| compound | symmetry | case | theory | remark | result | observed |
|---|---|---|---|---|---|---|
| HfSe2Te2Zr | P-3m1, trigonal | +1% equibiaxial strain in (0001), other strain components zero | r2SCAN+D3(BJ) | doubtful: the gap is so narrow that the bands may be crossed or inverted | theoretical lowest direct bandgap 0.673 eV | - |
| V3Se | I-42m | +3% uniaxial strain along [001] | HSE06 | - | electronic density of states near the Fermi level (within about 0.4 eV) 0.533 states/eV per atom | - |
| GeHgS | C2/m, monoclinic | fixed HgGeSe cell | HSE06 | - | theoretical band gap 0.63 eV | - |
| BiBr3 | P2_1/c, monoclinic | uniaxial ε_[010] = +1%, ε⊥ = 0 | vdW-DF2 | doubtful | hole effective mass (harmonic mean over directions) 2.634 m0 | - |
| NbMn2Fe | P4/mmm | - | SevenNet-0 (machine-learned potential) | - | isotropic shear modulus μ (Hill approximation) 56.36 GPa; Young's modulus (Voigt–Reuss–Hill average) 155.1 GPa; C11 315.6 GPa; C12 149.6 GPa; C13 185.1 GPa; C33 227.5 GPa | - |
| BCaMg2N3 | P6_3/mmc, hexagonal | - | PET-OMAD-S (machine-learned potential) | - | K0 86 GPa | - |
| S6Se4Sn4V | P3m1, trigonal | - | r2SCAN+D3(BJ) | - | magnetization M 0.07 μB per atom | - |
| C2GeSi3 | Cmc2_1, orthorhombic | ε_[100] = +1%, uniaxial | SCAN+rVV10 | - | hole effective mass (harmonic mean over directions) 0.657 m0 | - |
| C12H6Se6 | C2/c, monoclinic | at 6 GPa | r2SCAN+D3(BJ) | - | lattice parameter along the a axis 21.64 Å; unit cell dimension b 9.187 Å; D_calc 3.646 g/cc; mean nearest-neighbor separation 1.352 Å; minimum first-shell coordination distance d_min of Se 1.840 Å; largest Se–ligand distance in the first coordination shell 1.906 Å | C12H6Se6 (C2/c): a = 24.64, b = 11.077, c = 5.64 Å (single crystal, 295.02 K, single-crystal X-ray diffraction, on the paper's own axes) |
| BPbTm3 | Pm-3m, cubic | - | r2SCAN | - | magnetization M 1.10 μB per atom | - |
| MoNiRu2 | P4/mmm, tetragonal | - | rMS-RPBEl | - | electronic density of states near the Fermi level (within about 0.2 eV) 0.594 states/eV per atom; mean magnitude of the group velocity on the Fermi surface 4.903 10⁵ m/s | - |
| Y2HfZrZn12 | P-6m2 | - | PBEsol | - | electronic density of states near the Fermi level (within about 0.4 eV) 0.428 states/eV per atom | - |
| AgAl4Co3 | P4/mmm, tetragonal | at 1.5 GPa | PBEsol | - | volume 12.3 Å³ per atom | - |
| AgCd2GaS4 | Pmn21 | -3.6% uniaxial strain along [001], other dimensions held | PBEsol+D3(BJ) | - | hole effective mass (harmonic mean over directions) 0.432 m0 | - |
| Sn3CoNi12 | P4/mmm | - | optPBE-vdW | - | electronic density of states near the Fermi level (within about 0.4 eV) 0.949 states/eV per atom; spin polarization around the Fermi energy -34.75 %; largest local magnetic moment (spin contribution) 1.831 μ_B | - |
| CuC2N3 | Cmcm | - | LDA | - | effective mass of electrons 0.31 m0 | - |
| Co2Gd2Mg3 | C2/m, monoclinic | - | PBEsol | - | D_calc 5.914 g/cc; mean nearest-neighbor separation 2.617 Å; lattice parameter along the a axis 9.969 Å; unit cell dimension b 4.140 Å; lattice parameter c 6.952 Å; β angle of the conventional unit cell 98.58 deg | - |
| AlGa3N4 | P3m1, trigonal | ε_[0001] = +1.6%, uniaxial | r2SCAN | - | volume 11.3 Å³ per atom | - |
| AlIr6Zr | P4/mmm, tetragonal | - | r2SCAN+SOC | - | theoretical band gap 0.00 eV | - |
| Fe3Ta2V | R-3m, rhombohedral | +1.5% isotropic strain within the (0001) plane | LDA | doubtful | volume 12.7 Å³ per atom | - |
| AgFO2 | C222_1, orthorhombic | - | PBEsol+D3 | - | electronic density of states near the Fermi level (within about 0.2 eV) 0.164 states/eV per atom | - |
| stannite-type Cu2GeS4Zn | - | +4.5% shear, axes [001] and [100] | revPBE0 | - | photon energy at which the absorption coefficient reaches 10 μm⁻¹ 3.131 eV; 589 nm reflectivity 21.46 %; real refractive index (589 nm) 2.726; imaginary part of the refractive index at 589 nm 0.000; real refractive index (193 nm) 2.679; imaginary part of the refractive index at 193 nm 1.619 | unstrained Cu2GeS4Zn (I-4): refractive index 2.65 (at 886 nm, variable-angle spectroscopic ellipsometry) |
| Fe3Se3S | R-3m | - | SevenNet-0 (machine-learned potential) | - | lowest ω_opt(Γ) (< 0 if imaginary) 32.87 cm⁻¹ | - |
| LiSc2OsO6 | P21/c | +1% biaxial strain in the (001) plane | r2SCAN | - | magnetization M 0.30 μB per atom | - |
| AuClS2 | C222_1, orthorhombic | ε_[100] = +0.5%, uniaxial | rev-vdW-DF2 | doubtful | hole effective mass (harmonic mean over directions) 0.795 m0 | - |
| As3GaIn5Sb3 | Pmm2, orthorhombic | +1.5% equibiaxial strain in (100), other strain components zero | r2SCAN | - | mean nearest-neighbor separation 2.710 Å; minimum first-shell coordination distance d_min of As 2.583 Å; largest As–ligand distance in the first coordination shell 2.707 Å | - |
| SeSn2Te | Cm, monoclinic | ε_[100] = -0.5%, uniaxial | HSE06 | - | theoretical band gap 0.73 eV | - |
| N2NbTi | P4/mmm, tetragonal | -0.8% isotropic strain within the (001) plane | PBEsol | - | electronic density of states near the Fermi level (within about 0.2 eV) 0.451 states/eV per atom; mean magnitude of the group velocity on the Fermi surface 8.003 10⁵ m/s; average of the two in-plane principal stresses (tension taken as positive) -6.016 GPa | - |
| Ba4CaTe5 | R-3m, rhombohedral | - | SCAN | doubtful: it includes the strain energy of another functional's geometry | formation energy -1.99 eV/atom | - |
| AgCdTi4 | Pmmn, orthorhombic | - | GAM | - | volume 18.3 Å³ per atom | - |
| Ni7V | Fm-3m, cubic | - | HISS | - | theoretical band gap 0.00 eV | - |
| YHg2Ga2 | I4/mmm | - | PET-OMat-S (machine-learned potential) | - | lowest ω_opt(Γ) (< 0 if imaginary) -31.24 cm⁻¹ | - |